DFT results

Crystal  Symmetry  Case  Method  Remark  Result  experimental value
Ti2AlC MAX phase  -  biaxially strained by +2% in the (0001) plane, cell otherwise fixed  vdW-DF  -  N(E) within ~0.2 eV of EF 0.339 states/eV per atom  -
Heusler ScNi2Sn  Fm-3m  -  r2SCAN  -  N(E) within ~0.2 eV of EF 0.600 states/eV per atom; average band velocity magnitude at EF 3.914 10⁵ m/s  -
AuBiIn  F-43m  -  PBEsol  -  N(E) within ~0.2 eV of EF 0.601 states/eV per atom; average band velocity magnitude at EF 8.059 10⁵ m/s; elastic stiffness coefficient c11 93.69 GPa; elastic stiffness coefficient c12 63.54 GPa; elastic stiffness coefficient c44 -3.27 GPa  -
TiAl2  Cmcm  with the lattice vectors of TiSi2  PBEsol  -  N(E) within ~0.2 eV of EF 0.533 states/eV per atom  -
NbRuPtCu  P4mm  -  PBE  -  N(E) within ~0.2 eV of EF 0.326 states/eV per atom; average band velocity magnitude at EF 3.494 10⁵ m/s  -
MoSi3C4  P3m1  -  PBEsol  -  N(E) within ~0.2 eV of EF 0.171 states/eV per atom; Hill shear modulus 142.5 GPa; E_VRH 352.7 GPa; elastic stiffness coefficient c11 443.8 GPa; elastic stiffness coefficient c12 135.1 GPa; elastic stiffness coefficient c13 87.24 GPa  -
rock-salt ZrN  Fm-3m  ε_biax = -0.75% in the (001) plane  r2SCAN  -  N(E) within ~0.2 eV of EF 0.319 states/eV per atom; average band velocity magnitude at EF 10.55 10⁵ m/s; directionally averaged bare plasma frequency 8.994 eV; intraband plasma energy for polarisation parallel to the basal plane 9.025 eV; c-axis unscreened plasma energy 8.933 eV; ρ × λ (directional average) 6.633 10⁻¹⁶ Ω m²  ZrN (Fm-3m): plasma energy 7.35 eV (film, 295 K, Drude-Lorentz fit to published optical spectra), plasma energy 7.66 eV (film, 295 K, Drude-Lorentz fit to published optical spectra)
CoTiAl3  P3m1  -  revPBE  -  N(E) within ~0.2 eV of EF 0.643 states/eV per atom  -
rock-salt LaTe  -  -  PBE  -  N(E) within ~0.2 eV of EF 0.607 states/eV per atom; average band velocity magnitude at EF 7.885 10⁵ m/s  -
SnTe  R-3m  on the lattice of GeTe  r2SCAN  doubtful  N(E) within ~0.2 eV of EF 0.140 states/eV per atom  -
rhombohedral Sb  R-3m  at 0.5 GPa  PBEsol+D3  doubtful  N(E) within ~0.2 eV of EF 0.088 states/eV per atom  -
β-LiAl  -  external pressure of 20 GPa  LDA  doubtful  N(E) within ~0.2 eV of EF 0.138 states/eV per atom  -
SiTiN2  R-3m  -  vdW-DF-cx  -  N(E) within ~0.2 eV of EF 0.152 states/eV per atom; average band velocity magnitude at EF 3.933 10⁵ m/s  -
CsCl-type ZnY  -  -  PBE+SOC  -  N(E) within ~0.2 eV of EF 1.151 states/eV per atom; average band velocity magnitude at EF 2.869 10⁵ m/s  -
TiIrAl2  I-4m2  -  LDA  -  N(E) within ~0.2 eV of EF 0.467 states/eV per atom; average band velocity magnitude at EF 4.340 10⁵ m/s  -
Nb  Im-3m  -  LDA  -  N(E) within ~0.2 eV of EF 1.468 states/eV per atom; average band velocity magnitude at EF 5.788 10⁵ m/s  -
NiPtAl  I4mm  -  PBE  -  N(E) within ~0.2 eV of EF 0.435 states/eV per atom; average band velocity magnitude at EF 5.226 10⁵ m/s  -
WNbC2  Pmm2  with the lattice vectors of WVC2  PBEsol  -  N(E) within ~0.2 eV of EF 0.522 states/eV per atom; average band velocity magnitude at EF 4.204 10⁵ m/s; directionally averaged bare plasma frequency 5.585 eV; ρ × λ (directional average) 8.067 10⁻¹⁶ Ω m²  -
YGa2  P6/mmm  -  MS2  -  N(E) within ~0.2 eV of EF 0.398 states/eV per atom; average band velocity magnitude at EF 6.650 10⁵ m/s  -
L12 ScPt3  Pm-3m  -  LDA  -  N(E) within ~0.2 eV of EF 0.635 states/eV per atom; average band velocity magnitude at EF 4.116 10⁵ m/s  -
LiZnSb  P4/nmm  -  LDA (VWN)  -  N(E) within ~0.2 eV of EF 0.081 states/eV per atom  -
AgCu2Al  P-6m2  -  PBE  -  N(E) within ~0.2 eV of EF 0.360 states/eV per atom; average band velocity magnitude at EF 9.307 10⁵ m/s  -
CaNi2Si2  I4/mmm  with the lattice vectors of LaNi2Si2  LDA  -  N(E) within ~0.2 eV of EF 0.568 states/eV per atom  -
LiPdAl2  Fm-3m  -  LDA  -  N(E) within ~0.2 eV of EF 0.222 states/eV per atom; average band velocity magnitude at EF 10.75 10⁵ m/s  -